DFT results

Compound; Symmetry; System; Theory; Remark; Result; experimental value
Br4LiNaSr; Cm, monoclinic; at 1 GPa; HSE; -; volume 30.3 Å³/atom; -
AgBHg2Se4; I-4, tetragonal; +1.6% isotropic strain within the (001) plane; r²SCAN; -; "energy relative to the unstrained cell 2.128 meV/atom; mean in-plane stress, positive in tension 0.864 GPa"; -
zinc-blende ZnSe; F-43m; -; LDA+U; -; volume 21.2 Å³/atom; volume = 22.76 Å³/atom (diffraction)
CNS2Y4; P2/m, monoclinic; -; rVV10; doubtful: it includes the strain energy of another functional's geometry; formation energy -1.74 eV/atom; -
Hf2Nb2Zn; I4/mmm, tetragonal; -; PET-OMat-S (machine-learned potential); -; "elastic constant C44 40.44 GPa; Poisson's ratio (Hill average) 0.346; longitudinal speed of sound in a polycrystal 4.106 km/s; transverse speed of sound in a polycrystal 1.990 km/s; elastic Debye temperature 249.3 K"; -
hexagonal delafossite CuO2Sc; -; uniaxial [0001] strain of +1%; LDA; -; calculated smallest direct gap 2.304 eV; unstrained CuO2Sc (3-layer polytype, R-3m): optical gap = 3.88 eV (powder, UV-vis absorption spectra)
CdCs2S2; Ibam, orthorhombic; -1.6% isotropic strain within the (010) plane; r²SCAN; -; "lattice constant a 7.311 Å; lattice constant b 14.22 Å; lattice constant c 6.658 Å; density 4.246 g/cm³; mean distance to the nearest neighbour 2.971 Å; shortest distance from Cs to its first shell of neighbours 3.563 Å"; -
3R-S2W; R3m, rhombohedral; -; r²SCAN+D3(BJ); without LO-TO splitting; highest zone-center phonon 438 cm-1; S2W (P63/mmc): highest zone-centre phonon = 438.3 cm⁻¹ (powder, 300 K, infrared reflectance)
PYZn; P-6m2, hexagonal; -; GGA-PBEsol; -; formation energy -0.90 eV/atom; -
ordered In0.25Al0.75Sb; P3m1, trigonal; +1% isotropic strain within the (11-20) plane; PET-OMat-S (machine-learned potential); -; "energy relative to the unstrained cell 1.754 meV/atom; mean in-plane stress, positive in tension 0.881 GPa"; -
delta-AuSn; -; -; MACE-MPA-0 (machine-learned potential); -; volume 23.8 Å³/atom; volume = 22.35 Å³/atom (diffraction)
HfS2Se4Ti2; P3m1, trigonal; -; rVV10; -; volume 22.6 Å³/atom; -
Al2GaInN4; C2/m, monoclinic; -; LDA; -; calculated smallest direct gap 1.943 eV; -
CdI2-type S2Si; -; uniaxial [11-20] strain of -0.5%; rVV10; -; "energy relative to the unstrained cell 0.258 meV/atom; uniaxial stress, positive in tension -0.893 GPa"; -
BaCaSn2Zn2; P-3m1, trigonal; -; PET-OMat-S (machine-learned potential); -; formation energy -0.52 eV/atom; -
AuCoSn4; P4/mmm, tetragonal; -; r²SCAN; -; volume 22.1 Å³/atom; -
Hg2S6SeZn5; Imm2, orthorhombic; -; r²SCAN; -; calculated band gap 0.88 eV; -
N4Ti3; R-3m, rhombohedral; -; PET-OMat-S (machine-learned potential); -; volume 10.1 Å³/atom; -
chalcopyrite MgP2Si; -; -; GGA-PBEsol; without LO-TO splitting; highest zone-center phonon 480 cm-1; -
GeNi2Zn; Fm-3m, cubic; -; r²SCAN; -; "density of states within about 0.2 eV of the Fermi level 0.447 states/eV per atom; mean Fermi velocity 6.801 10⁵ m/s; Drude plasma energy (mean over directions) 6.962 eV; resistivity times mean free path, ρλ (mean over directions) 7.176 10⁻¹⁶ Ω m²"; -
Se3TeVW; P3m1, trigonal; fixed WMoSe3Te cell; r²SCAN+rVV10; -; magnetic moment 0.17 μB/atom; -
WCuNi2; I-4m2; -; GGA-PBEsol; -; bulk modulus 254 GPa; -
BaNb2O6Sr; Fm-3m, cubic; -; r²SCAN; without LO-TO splitting; highest zone-center phonon 717 cm-1; -
MnNiO2; Cmmm, orthorhombic; -; SevenNet-0 (machine-learned potential); without LO-TO splitting; highest zone-center phonon 426 cm-1; -